DFT results

| crystal | space group | system | functional | remark | result | measured |
|---|---|---|---|---|---|---|
| CaAuZn2Ge | I4mm | neutral Ca(Au) center, supercell size: 25 atoms, reference: pure elements | vdW-DF3-opt1 | doubtful: it includes the strain energy of another functional's geometry | energy of formation 1.74 eV | - |
| CaZn3PS2Cl | Immm | - | r2SCAN meta-GGA | - | ρ 3.986 g/cm³; average nearest-neighbor distance ⟨d_NN⟩ 2.480 angstrom; unit-cell edge length a 5.115 angstrom; lattice constant b 5.523 angstrom; length of lattice vector c 10.82 angstrom; mean bond length at the Ca site for 6-fold coordination 2.724 angstrom | - |
| RbMnAs | P4/nmm | - | optB88-vdW | - | density of electronic states g(E) within roughly 0.4 eV on either side of the Fermi level 0.477 states/eV per atom; max. atomic spin moment m_s 3.180 μ_B | ordered moment 4.05 μB (for Mn, at 10.6 K, by neutron diffraction) |
| Pd12GaSb3 | P4/mmm | neutral Pd(Sb) center (site 2 of 2), 32 atoms/cell | r²SCAN+rVV10 | - | density of electronic states g(E) within roughly 0.4 eV on either side of the Fermi level 0.543 states/eV per atom | - |
| V | - | (111) film, about 8 Å thick | GGA-PBEsol | - | unit-cell edge length a 4.185 angstrom; average nearest-neighbor distance ⟨d_NN⟩ 2.376 angstrom; distance between the outermost atomic planes 6.243 angstrom | - |
| Cr4Rh4Ni5 | I4/m | (110) surface, 13.0 Å film | r2SCAN meta-GGA | - | net magnetization 0.91 μB per atom | - |
| Sr2AgSbO6 | I4/m | - | GGA-PBEsol | - | theoretical band gap 0.80 eV | - |
| BaCaMg | I4mm | - | r2SCAN meta-GGA | - | density of electronic states g(E) within roughly 0.4 eV on either side of the Fermi level 1.032 states/eV per atom | - |
| ScHfRhZn | P4mm | - | MS0 | - | density of electronic states g(E) within roughly 0.4 eV on either side of the Fermi level 0.643 states/eV per atom | - |
| BaSr2RhO5(100) surface | Immm | 5.7 Å slab | HSEsol | - | max. atomic spin moment m_s 1.432 μ_B | - |
| FeCo2Pt(110) surface | P4mm | 7.4 Å slab | HSE06 hybrid DFT | - | net magnetization 1.89 μB per atom | - |
| WTiSiGe3(100) surface | C2 | 10.5 Å slab | r²SCAN+SOC | - | density of electronic states g(E) within roughly 0.2 eV on either side of the Fermi level 0.454 states/eV per atom | - |
| Nb2V4MoMn | Cmmm | - | LAK | - | density of electronic states g(E) within roughly 0.4 eV on either side of the Fermi level 0.991 states/eV per atom | - |
| NbCu2Zn3(110) surface | P4/mmm | 8.0 Å slab | GAM | - | vacuum work function 4.16 eV | - |
| WMo2VTe8 | P3m1 | neutral Te(i) center, 36 atoms/cell | DFT-LDA | doubtful: the moment doesn't fit the electron count, so bands are partly filled on this k-mesh | M_tot per cell 2.579 μ_B; max. atomic spin moment m_s 0.977 μ_B | - |
| Zn2TiO4 | Fd-3m | neutral Ti vacancy, 28-atom cell | DD-PBE0 | - | theoretical largest energy gap near the Fermi level 2.350 eV; theoretical electronic gap between occupied and empty levels 1.220 eV; M_tot per cell 4 μ_B; max. atomic spin moment m_s 0.757 μ_B | undoped Zn2TiO4 (cubic inverse spinel, Fd-3m): optical gap 3.44 eV (direct Tauc plot, phase assigned within multiphase powder, diffuse reflectance Tauc plot) |
| Ag8CuIn3 | P3m1 | neutral Va(Ag) center (site 6 of 8), supercell size: 48 atoms, reference: pure elements | PET-OMat-S (machine-learned potential) | - | energy of formation 0.56 eV | - |
| NbW2 | P-3m1 | - | r2SCAN meta-GGA | - | density of electronic states g(E) within roughly 0.2 eV on either side of the Fermi level 0.416 states/eV per atom; mean Fermi speed 8.133 10⁵ m/s | - |
| HfCoSi | P4/nmm | (100) surface, 9.2 Å film | r²SCAN+rVV10 | - | density of electronic states g(E) within roughly 0.2 eV on either side of the Fermi level 0.634 states/eV per atom | - |
| Y5PtAu4 | P4/mmm | (101) surface, 3.5 Å film | HSE06 hybrid DFT | - | density of electronic states g(E) within roughly 0.2 eV on either side of the Fermi level 1.078 states/eV per atom | - |
| Sn2SSe3 | R-3m | sheet, 1 layer | r²SCAN+D3(BJ) | - | electron affinity 5.32 eV | - |
| HfSe2 | C2/m | - | r²SCAN+D3(BJ) | - | atomic volume 25.3 Å³/atom | - |
| Mg4HfZr3Rh4Ga4 | P-43m | - | r2SCAN meta-GGA | - | E_f -0.60 eV atom⁻¹ | - |
| Sb3Se4 | R-3m | S substituting for Se (3-fold site), 1 in 16 | r²SCAN+D3(BJ) | - | ΔE_sub -0.01 eV | - |